At the optB88-vdW level, Pt1 S6 Sn2 in C2/m (pressure: 6 GPa) shows a mean electron effective mass of 0.42 m_e.
At the DFT-HSE06 level, Mo2 Sn2 Te10 V1 in P-3m1 shows a calculated band gap of 0.0 eV.
According to DSH, Mg3MoN4 in Pmn21 (+1.5% biaxial strain in the (010) plane) has a calculated smallest direct gap of 5.146 eV.
At the DFT-PBEsol level, Mn2SnSe4 in I-42m shows a volume of 25 Å³/atom.
According to MACE-MPA-0 (machine-learned potential), Ni4Cu3In3 in P2/m has a formation energy of 0.0 eV/atom.
According to DFT-PBEsol, N2 Np1 in Fm-3m has a volume of 11 Å³/atom. In experiments on it, the volume is 12.57 Å³/atom (298 K, diffraction).
At the HSE03+SOC level, Ge2 Hf3 in P4/mbm (+4.5% shear deformation between [001] and [110]) shows a density of states within about 0.2 eV of the Fermi level of 0.541 states/eV per atom.
According to DFT-HSE06, Sn3 Te4 in R-3m (using the Pt3Te4 cell parameters) has a calculated band gap of 0.0 eV.
According to PET-OMAD-S (machine-learned potential), Mg1 Se2 in C2/c has a formation energy of -0.7 eV/atom.
According to r²SCAN+rVV10, Ge3Bi2Te6 in R-3m has a mean electron effective mass of 0.11 m_e.
At the rev-vdW-DF2 level, Hf1 Se2 Te2 Ti1 in P3m1 (pressure: 1.5 GPa) shows a density of states within about 0.2 eV of the Fermi level of 0.360 states/eV per atom.
At the EAM (force field) level, Fe5 Ni1 Pd1 Pt1 in Amm2 shows a lowest optical phonon at the zone centre (negative if imaginary) of 79.05 cm⁻¹.
At the PBEsol+SOC level, Fe3 Ir1 in P4/mmm (ε_biax = +3.6% in the (001) plane) shows a net magnetic moment of 2.2 μB/atom.
According to rVV10, C8H32B6CrO2 in P2_1/c (pressure: 4.5 GPa) (remark: not the ground state; doubtful: the run may have ended in a false, metastable or unconverged electronic or spin state) has a hole mass (harmonic mean over directions) of 8.093 m_e.
According to PET-OMat-S (machine-learned potential), Cr2 Ta3 in I4/mmm (ε_biax = +3.6% in the (001) plane) has an energy relative to the unstrained cell of 39.87 meV/atom and a mean in-plane stress, positive in tension of 10.80 GPa.
At the EAM (force field) level, Mo4 W3 in I4/mmm shows an elastic constant C44 of 129.8 GPa, a Poisson's ratio (Hill average) of 0.300, a longitudinal speed of sound in a polycrystal of 5.827 km/s, a transverse speed of sound in a polycrystal of 3.114 km/s and an elastic Debye temperature of 412.6 K.
At the DFT-r2SCAN level, Sb1 Sc5 in Cmmm (pressure: 2 GPa) shows a longest distance from Sb to its first shell of neighbours of 3.270 Å and a change in volume of -2.912 %.
At the DFT-PBEsol level, C3 W4 in R-3m shows a bulk modulus of 347 GPa.
According to DFT-r2SCAN, Ag4 Mn1 Pd3 in Immm (alternating spin-up and spin-down (001) planes) has a density of states within about 0.4 eV of the Fermi level of 0.296 states/eV per atom, a largest spin moment on one atom of 4.234 μB and an energy relative to the ferromagnetic start of -7.86 meV per Mn atom.
At the SevenNet-0 (machine-learned potential) level, Ag8 Nb1 in I4/mmm shows an elastic constant C44 of 25.53 GPa, a Poisson's ratio (Hill average) of 0.407, a longitudinal speed of sound in a polycrystal of 3.529 km/s, a transverse speed of sound in a polycrystal of 1.398 km/s and an elastic Debye temperature of 180.3 K.
According to DFT-r2SCAN, PtCo2Ni9 in P4/mmm (at 4 GPa) has a lattice constant a of 3.553 Å, a lattice constant c of 10.33 Å, a density of 10.71 g/cm³, a mean distance to the nearest neighbour of 2.441 Å and a mean distance from the Pt site to its 12 nearest neighbours of 2.542 Å.
According to DFT-r2SCAN, Cu1 Rh2 Zr1 in I4/mmm has a density of states within about 0.2 eV of the Fermi level of 0.817 states/eV per atom and a mean Fermi velocity of 3.060 10⁵ m/s.
At the WC level, Ir7 Ni1 in Fm-3m shows a density of states within about 0.2 eV of the Fermi level of 1.178 states/eV per atom and a spin polarisation near the Fermi level of 3.50 %.
According to PET-OMat-S (machine-learned potential), Co5 Fe1 Ga6 in Immm has a lowest optical phonon at the zone centre (negative if imaginary) of 111.4 cm⁻¹.